DFT results

Task: estimate the r2SCAN+U+rVV10 result for Ga2TiO4Se (Pnc2).
Answer: V/N 13.9 Å^3/atom

Q: What does HSE06 give for Cs2AgVS4 (Fddd)?
A: The V/N is 32.3 Å^3/atom.
When it is measured, the volume is 30.87 Å³/atom (diffraction).

Task: estimate the r²SCAN result for MnB4 (Pnnm).
Answer: V/N 7.2 Å^3/atom
In the lab, MnB4 (C2/m) shows a volume of 7.33 Å³/atom (diffraction).

Q: What does r²SCAN give for WMo2N3 (P63/mcm)?
A: The V/N is 10.0 Å^3/atom.